DFT results

CdZnS2 (R3m) | LAK | calculated min. direct gap 2.154 eV
SnGeSe2 (Pm) | PBE | cell parameter a 4.302 angstrom | cell length b 4.114 angstrom | lattice constant c 5.984 angstrom | ρ_calc 5.480 g cm⁻³ | mean nearest-neighbor separation 2.719 angstrom | mean Se–neighbor distance (6 nearest neighbors) 2.995 angstrom
stishovite (SiO2) (P42/mnm), (001) surface, 5.3 Å film | LDA | IP 8.19 eV [experimental value: SiO2 (amorphous): ionisation energy 9.4 eV]
ZrP2S6 (P4_2/m) | PBE | volume per atom 25.3 A^3/atom
sodium tetrafluoroaurate(III) (NaAuF4) (I4/mcm), neutral fluorine self-interstitial, 24 atoms per supercell, pure elements as reference | SevenNet-l3i5 (machine-learned potential) | formation enthalpy -0.08 eV
ζ′-Au5Sn, lead atom occupying a tin lattice site, on 1 of 4 sublattice sites | PBEsol | ΔE_sub 0.58 eV
Nb2W2S5Se3 (P3m1), vanadium atom occupying a tungsten lattice site (next to 3 S and 3 Se), 25% V doping | PBE+D3(BJ) (remark: doubtful) | M_tot per cell 0.916 μ_B
yttrium orthoniobate (YNbO4) (P2_1) | PBE0@PBE | calculated bandgap energy 5.54 eV [experimental value: YNbO4 (C2/c): band gap 4.1 eV]
InN (F-43m), (110) surface, 10.6 Å film | PBEsol | mean nearest-neighbor separation 2.120 angstrom | z_max − z_min of the slab's atomic positions 8.931 angstrom | shortest interatomic distance 2.061 angstrom
PdTaNbS6 (Cm) | LDA | ΔEf -1.07 eV/atom
EuGe2-type calcium disilicide, aluminum atom occupying a silicon lattice site, on 1 of 18 sublattice sites | PBE | N(E) within ~0.4 eV of EF 0.202 states/eV per atom
CoNi3Ge2Si2 (Pm) | r2SCAN | N(E) within ~0.4 eV of EF 0.309 states/eV per atom
W4Se7S (R3m), 2D sheet, thickness of 2 layers | PBE+D3(BJ) | energy of cleavage 0.59 J/m^2
CdSnSb2 (R3m), (11-20) surface, 4.6 Å film | PBEsol | specific surface energy 0.35 J/m^2
Sn2SSe (R-3m), (11-20) facet, 8.3-Å-thick slab | r2SCAN | IP 4.66 eV
SrCaC2O6 (Pmc21) | SevenNet-l3i5 (machine-learned potential) | volume per atom 12.8 A^3/atom [experimental value: volume 12.24 Å³/atom (diffraction)]
cesium chlorostannate (Cs2SnCl6) (Fm-3m), (111) facet, 17.3-Å-thick slab | LDA | mean nearest-neighbor separation 2.670 angstrom | z_max − z_min of the slab's atomic positions 14.38 angstrom | shortest interatomic distance 2.423 angstrom
1T-hafnium(IV) selenide, 2D sheet, 1-layer-thick film | rev-vdW-DF2 | calculated min. direct gap 1.479 eV [experimental value: bulk HfSe2 (1T, P-3m1): smallest direct gap 2.02 eV (reflectivity)]
RuC2 (Pmmn), neutral oxygen at an interstitial site, 24-atom supercell, Ru-rich conditions | PBEsol | formation enthalpy -0.63 eV
InGaSe2 (Pmn2_1) | MACE-MPA-0+D3(BJ) (machine-learned potential) (remark: without LO-TO splitting) | highest Γ-point phonon frequency 262 cm-1
HfGeSi4N8 (I-4) | PBE | ΔEf -0.98 eV/atom
iron monoselenide (FeSe) (P4/nmm), 2D sheet, thickness of 2 layers | vdW-DF-C09 (remark: doubtful) | calculated bandgap energy 0.00 eV
TiSn2S4Se2 (P-3m1), neutral Ti vacancy, 36-atom cell, from the pure elements | PET-OMat-S+D3(BJ) (machine-learned potential) | formation enthalpy 7.17 eV
rhombohedral germanium(II) selenide, (11-20) facet, 9.8-Å-thick slab | PBEsol | IP 4.74 eV [experimental value: GeSe (orthorhombic (GeS-type, Pnma)): ionisation energy 5.47 eV (photoemission)]